Simulation summary

Calculations on C at an interstitial site (Cᵢ) in monoclinic HfO₂ (charge -1, spin 1/2, about C1 symmetry, nucleus: Hf with 7 O at 2.05 to 2.24 Å, 4.79 Å from the atom with the most spin) with r2SCAN on HSE06 geometries (remark: this charge is never the stable one) yield a ∫(ρ↑ − ρ↓) dV over the atom's Voronoi cell of 0.005 electrons.
With r2SCAN+rVV10 on rescaled rev-vdW-DF2 geometries, we obtain for O in place of one N atom 4.3 Å below the TiN(100) surface (remark: the same calculation in rev-vdW-DF2 missed its lab check on pure metals; run without spin, though it may be magnetic) a substitution energy (O taken from gaseous H2O minus H2, N returned to gaseous NH3 minus 3/2 H2) of -0.08 eV.
Calculations on HfCl4 adsorbed on a full inhibitor layer of (dimethylamino)trimethylsilane (bound by SiMe3(NMe2) + H* → SiC3H9* + C2H7N; 2.7 per nm²) on a-WO₃ surface (4.1 OH nm⁻²) representing the native oxide of tungsten (1.46 nm² cell, gas at 10 Pa) with transition-state theory on r2SCAN+rVV10 (remark: not checked against measurements; one patch of a glass that a learned potential made; with estimated vibrations) yield a log10 θeq of the intact molecule at 250 °C, neglecting reactions of -9.5.
With PBEsol, we obtain for polar Pca2₁ orthorhombic Hf₀.₅Zr₀.₅O₂ (clamped to the polar phase's (001) plane at +2% biaxial strain, in its own lowest orientation, one quasi-random Hf16Zr16O64 cell) (remark: not checked against measurements) an energy relative to the polar o-phase (Pca2_1) film of -11.0 meV per formula unit.
Calculations on the step running along the [001] direction on the (110) facet of W in Im3̄m (unreconstructed, one layer high, from the vicinal (210) surface with terraces 6.7 Å wide) with PBEsol (remark: the same calculation in r2SCAN+rVV10 missed its lab check) yield a formation energy per step-edge period of 954 meV and an E_step per unit length of 302.1 meV/Å.
Calculations on a C atom (in a molecule with no bond to the surface; bonded to 4 C) of intact adsorbed tBuCOOH on OH-terminated α-cristobalite SiO₂(101) bearing 4.9 single Si–OH groups per square nanometer (coverage 0.61 per nm²) with r2SCAN ΔSCF on r2SCAN+rVV10 geometries (remark: not checked against measurements) yield a core-level C 1s binding-energy shift (relative to C bonded to 4 C in gaseous tBuCOOH) of -0.06 eV, an initial-state part of the C 1s shift (relative to C bonded to 4 C in gaseous tBuCOOH) of 0.55 eV and a final-state (screening) part of the C 1s shift (relative to C bonded to 4 C in gaseous tBuCOOH) of -0.61 eV.
With TASK on r2SCAN geometries, we obtain for SnO₂ (space group P42/mnm) with 3.12% of the Sn atoms replaced by W (8.6×10²⁰ cm⁻³) (periodic array of neutral dopants, at the undoped r2SCAN lattice, no spin-orbit coupling) (remark: not checked against measurements; dopant states pin the Fermi level, so the carrier count is an estimate) a VBM energy of the doped crystal relative to the pristine VBM, after alignment at the host cores of -0.031 eV, a VBM spectral weight of 99 %, a W character of the VBM of 0.0 %, a minority-minus-majority spin splitting of the valence band maximum (VBM) of -0.004 eV, a doping-induced conduction band edge shift (aligned at the host cores) of 0.046 eV and a remaining spectral weight at the bottom of the conduction band of 97 %.
With detailed balance with unit sticking on RPBE//rev-vdW-DF2, we obtain for WO2Cl adsorbed on Si-terminated tetragonal WSi2(112) (remark: the same calculation in rev-vdW-DF2 missed its lab check on binding energies) a log10(k_des/s⁻¹) at 200 °C of -18.0, a log10(k_des/s⁻¹) at 300 °C of -11.6 and a log10(k_des/s⁻¹) at 400 °C of -7.1.
Calculations on an O atom (bonded to 1 In and 3 Zn; 4.00 Å from the defect) at an O vacancy (charge 0; the missing O was bonded to 1 In and 3 Zn; nearest metals Zn at 1.7 Å, Zn at 1.9 Å, In at 2.2 Å, Zn at 2.4 Å and Zn at 3.1 Å) in amorphous indium zinc oxide with an atomic In:Zn ratio of 1:3 with r2SCAN (remark: such values missed their lab check; a learned potential made the glass; it may ionize in a larger cell) yield a C_Q(¹⁷O) of 3.58 MHz and an asymmetry parameter η of the electric field gradient tensor of 0.28.
With ωB97M-V/SMD//B3LYP-D4 with no outer waters, we obtain for the dication [MoCl(H₂O)₅]²⁺ in water (octahedral, quartet) a bond order between molybdenum and chlorine from Wiberg analysis of 0.69, a lowest Mo–OH2 Wiberg bond index of 0.31 and a largest Mo–O(water) Wiberg bond index of 0.36.
Calculations on substitutional Ir on the Si site (Ir_Si) in beta-SiC (charge +1, no free-carrier scattering, 1e20 defects/cm³) with HSE06 (partly with r2SCAN force constants) + T-matrix and Boltzmann transport (remark: the same calculation in r2SCAN missed its lab check on dopants that give free carriers; the defect's scattering is probably a little low; from a small supercell, whose images affect the defect strongly) yield a lattice thermal conductivity κL at 300 K including only the force-constant perturbation of the defect of 388 W/(m K).
Calculations on the reaction Hf(NMe2)4 → Hf(NMe2)3* + NMe2* (Hf(NMe2)4 = tetrakis(dimethylamido)hafnium) at a full inhibitor layer of (dimethylamino)trimethylsilane (bound by SiMe3(NMe2) → SiC4H12N* + CH3*; 0.9 per nm²) on bare amorphous Al2O3 (1.11 nm² cell) with optB88-vdW//r2SCAN+rVV10 (remark: not checked against measurements; one patch of a glass that a learned potential made) yield an energy of the adsorbed products relative to the separated reactants of -0.77 eV.
With CCSD(T)//ωB97X-D3(BJ), we obtain for the gas-phase ion-pair formation e⁻ + InMe(OH2) → InMe⁻ + H2O⁺ + e⁻ (remark: not checked against measurements) a reaction threshold energy from thermochemistry at 0 K of 12.61 eV.
With rev-vdW-DF2, we obtain for 6L-MoS₂ in the AbA–BcB–CaC–AbA–BcB–CaC stacking configuration (sites lettered from the bottom, anions in capitals) (remark: not checked against measurements) a fixed lattice constant (a = a_monolayer) of 3.163 Å, a binding energy per pair of adjacent layers of 22.67 meV Å⁻², a change in electrostatic potential from the bottom vacuum to the top vacuum of -316.6 mV and an out-of-plane polarization P_2D (positive upward) of -2.803 pC/m.
Calculations on AlF₂I* on γ-TiAl(110) with Al termination with r2SCAN+rVV10//rev-vdW-DF2 (remark: the same calculation in rev-vdW-DF2 missed its lab check; the slab's lower magnetic state isn't used) yield an energy of adsorption (negative = exothermic) of -2.54 eV and a formation energy relative to Al(s), HF(g), HI(g) and H₂(g) of -6.02 eV.
With rev-vdW-DF2//r2SCAN+rVV10, we obtain for the reaction Ru(tmm)(CO)3 → Ru(tmm)(CO)2* + CO* (Ru(tmm)(CO)3 = tricarbonyl(trimethylenemethane)ruthenium) at a full inhibitor layer of pyridine (bound by pyridine → C5H4N* + ½ H2; 4.7 per nm²), less one molecule per cell, on clean copper (111) surface (1.48 nm² cell) (remark: not checked against measurements; an unconfirmed saddle; the inhibitors move aside, over an unknown barrier) an apparent barrier (transition state vs. separated reactants) of 1.60 eV, an activation barrier relative to the adsorbed state of 2.09 eV and a shift of the transition-state energy by the inhibitor, inhibited less uninhibited surface, each at its best site of 1.67 eV.
Calculations on Pdᵢ diffusion in ordered Hf₀.₅Zr₀.₅O₂ in Pc (an ordered alloy, path: the lowest for long-range travel along one line, charge 0) with r2SCAN (remark: a rival form or path lies close; not checked against measurements) yield an Em(ΔV/V0 = -1.5%, hydrostatic strain) of 1.055 eV, an Em(ΔV/V0 = +1.5%, hydrostatic strain) of 0.888 eV, a hopping barrier for (001) biaxial strain of +2% of 0.608 eV, a migration energy at -1% strain under uniaxial stress along [100] of 1.039 eV and a migration energy at +1% strain under uniaxial stress along [100] of 0.894 eV.
With r2SCAN+rVV10, we obtain for the reaction O-H* + Hf(NMe2)4 → O-Hf(NMe2)3* + HNMe2 (first ligand exchange) on OH- and H-covered AlN(101̄0), each outermost Al bearing one OH and each outermost N one H (0.93 nm² cell) (remark: this method missed its lab check on barriers; no saddle was found; the barrier from the intact adsorbed state is unknown) a barrier height with respect to the start of the path of 0.00 eV and an overall barrier height, largest energy difference between any state and a later, higher one, counting desorption of 1.18 eV.
Calculations on the reaction Al(CH3)2(Cp)* → Al(CH3)(Cp)* + CH3* on Al-terminated Al3Ta(110) with rev-vdW-DF2 (remark: this method puts whole depositions too far uphill) yield a reaction energy with each species adsorbed separately of 0.24 eV.
With HSE06, we obtain for vanadium (V, which isn't a vacancy) on Sn's site in rutile SnO2 in P42/mnm (remark: this method missed its lab check on levels) a 300 K emission peak width (FWHM) for capture of a CBM electron by the +1 charge state of 0.63 eV.
Calculations on a C atom (bonded to F, and to 2 Ni and 2 Al of the surface) of intact adsorbed CF on clean (110) surface of NiAl (coverage 1.08 per nm²) with r2SCAN on r2SCAN+rVV10 geometries (remark: at best metastable, as a reacted form is lower) yield a Bader atomic charge q(C) in the electronic ground state of -0.66 e, a final-state partial charge on C from Bader analysis, including the charge of the core hole of -0.92 e and a gain in QTAIM electron population of the adsorbate due to the core hole (exaggerates the charge transfer) of 1.01.
Calculations on the gas-phase reaction e + BiF₄ → BiF₃ + F⁺ + 2e with CCSD(T)//ωB97X-D3(BJ) (remark: not checked against measurements) yield a reaction threshold energy from thermochemistry at 0 K of 18.18 eV.
Calculations on the aqueous equilibrium [Ge(OH)5]⁻ + C2H4O2 ⇌ [Ge(C2H3O2)(OH)4]⁻ + H2O (ligand, in any protonation state: acetate) with r2SCAN-D4/SMD//B3LYP-D4 with 12 explicit outer waters (remark: not checked against measurements, and ωB97M-V/SMD's mean absolute error on binding constants is 1.8 log units) yield a base-10 logarithm of the equilibrium constant at 25 °C of 3.3.
With RPBE, we obtain for Cu on Al's site in RuAl in Pm-3m (remark: not checked against measurements) a formation energy above that of the most favorable Cu site, at the Ru-rich extreme where the formation energy of a native defect falls to zero of 0.00 eV, a formation energy above that of the most favorable Cu site, at the Al-rich extreme where the formation energy of a native defect falls to zero of 2.08 eV and a formation energy above that of the most favorable Cu site, for chemical potentials at the middle of their allowed range of 1.04 eV.
With r2SCAN+rVV10 on r2SCAN geometries, we obtain for an extra lead atom in porous organosilicate glass (SiCOH) with a 2:3 methyl-to-Si ratio (charge 0, mean over cells' lowest sites) (remark: not checked against measurements; the glass is a bond-switching model) a solution energy relative to bulk Pb of 2.26 eV and an insertion energy relative to an isolated Pb atom of -0.84 eV.
Calculations on KHgAs in P6₃/mmc (r2SCAN structure) with HSE06 + Boltzmann transport with a constant relaxation time (remark: the same calculation in r2SCAN missed its lab check on Hall coefficients for a constant mean free path; without dispersion, so weakly bound layers or chains may lie too far apart; its Fermi surface is small, so slight doping could change this greatly; it has a gap, or nearly one, in some functional, so may be no metal; the mean Hall coefficient's sign depends on the scattering that is assumed; may not be converged; so anisotropic that a polycrystal's value can lie far from the mean) yield an ordinary Hall coefficient R0 at 295 K in a weak field parallel to a (negative for electron-like carriers) of -447 ×10⁻¹⁰ m³/C, a weak-field ordinary Hall constant at 295 K for a c-axis field (positive if hole-like) of -1990 ×10⁻¹⁰ m³/C and an orientationally averaged weak-field ordinary Hall coefficient at 295 K of -962 ×10⁻¹⁰ m³/C.
With r2SCAN, we obtain for Y-doped wurtzite Al₀.₇₅Sc₀.₂₅N with Y on 8.33% of cation sites ((0001) film at +1% biaxial strain, one quasi-random Al32Sc12Y4N48 cell, uniform polarization reversal through the layered hexagonal structure) (remark: not checked against measurements) a switching barrier Eb of 223.3 meV per formula unit and an energy of the polarization-reversed state with respect to the starting state, for a fixed dopant arrangement of 13.7 meV per formula unit.
With r2SCAN + Boltzmann transport with a constant relaxation time, we obtain for Al₅Mo in R3̄c (r2SCAN structure) (remark: this method missed its lab check on Hall coefficients for a constant mean free path) an ordinary Hall coefficient R0 at 295 K in a weak field parallel to a (negative for electron-like carriers) of -2.15 ×10⁻¹⁰ m³/C, a weak-field ordinary Hall constant at 295 K for a c-axis field (positive if hole-like) of -2.57 ×10⁻¹⁰ m³/C and an orientationally averaged weak-field ordinary Hall coefficient at 295 K of -2.29 ×10⁻¹⁰ m³/C.
With rev-vdW-DF2, we obtain for SiMe2(NMe2)2 adsorbed on bare β-Mo2N(001) (coverage 0.69 per nm², intact) (remark: the same calculation in r2SCAN+rVV10 missed its lab check; the surface is metastable, as it has a lower form) an adsorption energy, defined as E(adsorbate/surface) − E(surface) − E(free adsorbate) of -1.78 eV.
Experiment gives RhPb (P6/mmm) a = 5.678, c = 4.428 Å (diffraction). Calculations on RhPb in P6/mmm with PBEsol (remark: the lattice has imaginary phonons at 295 K in one or more functionals) yield an a-axis lattice constant of 5.6628 Å and a cell length c of 4.4428 Å.
With rev-vdW-DF2, we obtain for an ordered monolayer of the alcohol C18H38O (R-OH → RO* + H*, R = octadecyl, H* on a surface anion) on bare monoclinic ZrO2(-111) (4.51 molecules per nm², 2 per cell) (remark: this kind of calculation missed its lab check; such changes were mostly too negative; protons moved, so the layer isn't quite the equation's product) a work function shift ΔΦ on coating (vacuum-level step, excluding band bending) of -1.25 eV.
Calculations on the etch reaction NiCl2(s) + dmpe(g) → NiCl2(dmpe)(g) (dmpe = 1,2-bis(dimethylphosphino)ethane) of NiCl₂ (bulk) in R-3m with HSE06-D3(BJ)//r2SCAN+rVV10 (remark: only r2SCAN+rVV10 has a lab check's verdict; another spin state is close in energy) yield an energy of the overall reaction per atom removed of -0.10 eV.